{"formula": "trigonal TiNiCuAl", "sg": "P-3m1, #164", "case": "lattice fixed to that of HfNiCuAl", "xc": "r²SCAN", "DOS near EF (about ±0.2 eV) [states/eV per atom]": 0.509}
{"formula": "orthorhombic cobalt monoboride", "sg": "Pnma, #62", "case": "biaxially strained by -0.75% in the (100) plane", "xc": "PBEsol", "DOS near EF (about ±0.2 eV) [states/eV per atom]": 0.218, "ΔE vs. the undeformed cell [meV per atom]": 1.510, "average in-plane stress (tensile positive) [GPa]": -3.914}
{"formula": "CuInSe2", "sg": "R-3m", "case": "-1.5% biaxial strain in the (0001) plane", "xc": "mBEEF", "DOS near EF (about ±0.2 eV) [states/eV per atom]": 0.454, "mean carrier speed at the Fermi energy [10⁵ m/s]": 4.444}
{"formula": "LaPtAuAl2", "sg": "P4/nmm", "case": "on the lattice of LaPtAuGa2", "xc": "LDA", "DOS near EF (about ±0.2 eV) [states/eV per atom]": 0.636}
{"formula": "hexagonal TiCoSi", "sg": "P-62m, #189", "case": "[11-20]–[0001] shear strain: +2.25%", "xc": "PBEsol", "DOS near EF (about ±0.2 eV) [states/eV per atom]": 0.723, "ΔE vs. the undeformed cell [meV per atom]": 2.664, "τ [GPa]": 3.020}
{"formula": "hexagonal Ag2PbSnO4", "sg": "P-6m2, #187", "case": "lattice fixed to that of Na2PbSnO4", "xc": "PBEsol", "DOS near EF (about ±0.2 eV) [states/eV per atom]": 0.166}
{"formula": "monoclinic RuCuAl4", "sg": "C2/m, #12", "xc": "rVV10", "DOS near EF (about ±0.2 eV) [states/eV per atom]": 0.226}
{"formula": "ScInPo2", "sg": "P-3m1", "xc": "r²SCAN", "DOS near EF (about ±0.2 eV) [states/eV per atom]": 0.128, "isotropic shear modulus μ (Hill approximation) [GPa]": 17.08, "VRH-averaged elastic modulus E [GPa]": 43.61, "elastic stiffness coefficient c11 [GPa]": 52.52, "elastic stiffness coefficient c12 [GPa]": 20.31, "elastic stiffness coefficient c13 [GPa]": 22.41}
{"formula": "trigonal Ca2PdAu3In2", "sg": "P3m1, #156", "case": "P = 2 GPa", "xc": "LDA", "DOS near EF (about ±0.2 eV) [states/eV per atom]": 0.459}
{"formula": "tetragonal Sc3Au4", "sg": "I4/mmm, #139", "xc": "HSE03", "DOS near EF (about ±0.2 eV) [states/eV per atom]": 0.619}
{"formula": "tetragonal Sc2GeO2", "sg": "I4/mmm, #139", "xc": "PBEsol", "DOS near EF (about ±0.2 eV) [states/eV per atom]": 0.281}
{"formula": "Pu", "sg": "Fddd", "case": "+1.2% biaxial strain in the (010) plane", "xc": "r²SCAN", "DOS near EF (about ±0.2 eV) [states/eV per atom]": 2.013, "mean carrier speed at the Fermi energy [10⁵ m/s]": 2.529, "ΔE vs. the undeformed cell [meV per atom]": 6.483, "average in-plane stress (tensile positive) [GPa]": 4.852}
{"formula": "Mg2AlSi2", "sg": "Immm", "xc": "v2-sregTM", "DOS near EF (about ±0.2 eV) [states/eV per atom]": 0.335}
{"formula": "tetragonal Fe7Sn", "sg": "I4/mmm, #139", "case": "uniaxial strain ε = -1% along [001]", "xc": "PBEsol", "DOS near EF (about ±0.2 eV) [states/eV per atom]": 0.886, "spin polarization near EF [%]": -11.47, "largest atomic spin magnetic moment [Bohr magnetons]": 2.442, "MCA energy (positive for easy-axis anisotropy) [meV per atom]": 0.046, "magnetocrystalline anisotropy constant K (K > 0 for an easy axis) [MJ/m³]": 0.616, "orbital contribution to the magnetic moment of the most magnetic element [Bohr magnetons]": 0.056}
{"formula": "monoclinic HfW2TaC4", "sg": "C2/m, #12", "case": "lattice fixed to that of TiW2TaC4", "xc": "r²SCAN", "DOS near EF (about ±0.2 eV) [states/eV per atom]": 0.233}
{"formula": "trigonal Li7Ag2", "sg": "P-31m, #162", "xc": "r²SCAN", "DOS near EF (about ±0.2 eV) [states/eV per atom]": 0.341}
{"formula": "cubic BaBiN3", "sg": "Pm-3m, #221", "case": "lattice fixed to that of BaBiO3", "xc": "TM", "DOS near EF (about ±0.2 eV) [states/eV per atom]": 1.141}
{"formula": "hexagonal TiPdGe", "sg": "P-62m, #189", "xc": "AM05", "DOS near EF (about ±0.2 eV) [states/eV per atom]": 0.548}
{"formula": "tetragonal YMnCoGe2", "sg": "I-4m2, #119", "xc": "PBEsol", "DOS near EF (about ±0.2 eV) [states/eV per atom]": 0.969, "spin polarization near EF [%]": -40.89, "largest atomic spin magnetic moment [Bohr magnetons]": 2.315, "MCA energy (positive for easy-axis anisotropy) [meV per atom]": 0.032, "magnetocrystalline anisotropy constant K (K > 0 for an easy axis) [MJ/m³]": 0.321, "orbital contribution to the magnetic moment of the most magnetic element [Bohr magnetons]": 0.013}
{"formula": "CaMn2P2", "sg": "I4/mmm", "case": "+1% biaxial strain in the (001) plane, other dimensions held", "measured": "unstrained CaMn2P2 (P-3m1): ordered moment = 4.2 μB (single crystal, for Mn, 6 K, single-crystal neutron diffraction)", "xc": "LDA", "DOS near EF (about ±0.2 eV) [states/eV per atom]": 0.797, "spin polarization near EF [%]": -27.83, "largest atomic spin magnetic moment [Bohr magnetons]": 0.832}
{"formula": "tetragonal Ti4FeRh", "sg": "P4/mmm, #123", "case": "uniaxial strain ε = -1.5% along [110]", "xc": "PBEsol", "DOS near EF (about ±0.2 eV) [states/eV per atom]": 0.821, "ΔE vs. the undeformed cell [meV per atom]": 1.990, "uniaxial stress (+ tensile, − compressive) [GPa]": -2.784}
{"formula": "trigonal Sn2ZrS3Te3", "sg": "P3m1, #156", "xc": "HSE06", "DOS near EF (about ±0.2 eV) [states/eV per atom]": 0.129}
{"formula": "rhombohedral Ta2GaSe2", "sg": "R-3m, #166", "xc": "optB88-vdW", "DOS near EF (about ±0.2 eV) [states/eV per atom]": 0.449}
{"formula": "CoNiPt2", "sg": "P-6m2", "xc": "LDA", "DOS near EF (about ±0.2 eV) [states/eV per atom]": 1.282, "spin polarization near EF [%]": -68.97, "largest atomic spin magnetic moment [Bohr magnetons]": 1.949}
{"formula": "monoclinic Ta2Co7", "sg": "C2/m, #12", "xc": "HSEsol", "DOS near EF (about ±0.2 eV) [states/eV per atom]": 0.406, "spin polarization near EF [%]": -1.63, "largest atomic spin magnetic moment [Bohr magnetons]": 1.979}
{"formula": "tetragonal Au5Cu3", "sg": "I4mm, #107", "case": "P = 8 GPa", "xc": "AM05", "DOS near EF (about ±0.2 eV) [states/eV per atom]": 0.257}
{"formula": "tetragonal La3Mg4Y", "sg": "P4/mmm, #123", "xc": "WC", "remark": "doubtful", "DOS near EF (about ±0.2 eV) [states/eV per atom]": 1.016}
{"formula": "trigonal MoSn2S2Se4", "sg": "P3m1, #156", "xc": "rev-vdW-DF2", "DOS near EF (about ±0.2 eV) [states/eV per atom]": 0.228}
{"formula": "monoclinic Sr2CdGeN", "sg": "P21/m, #11", "xc": "rev-vdW-DF2", "DOS near EF (about ±0.2 eV) [states/eV per atom]": 0.450}
{"formula": "rhombohedral InB4N2P3", "sg": "R3m, #160", "xc": "SOGGA", "DOS near EF (about ±0.2 eV) [states/eV per atom]": 0.126}
{"formula": "rocksalt mercury sulfide", "xc": "PBEsol", "DOS near EF (about ±0.2 eV) [states/eV per atom]": 0.472, "mean carrier speed at the Fermi energy [10⁵ m/s]": 5.787, "ΔE relative to R3m [meV per atom]": 120.4}
{"formula": "tetragonal Gd2CoAl4Si2", "sg": "I4/mmm, #139", "case": "[110]–[001] shear strain: +4.5%", "xc": "PBEsol", "DOS near EF (about ±0.2 eV) [states/eV per atom]": 0.375, "spin polarization near EF [%]": -27.10, "largest atomic spin magnetic moment [Bohr magnetons]": 6.829, "ΔE vs. the undeformed cell [meV per atom]": 6.627, "τ [GPa]": 2.653}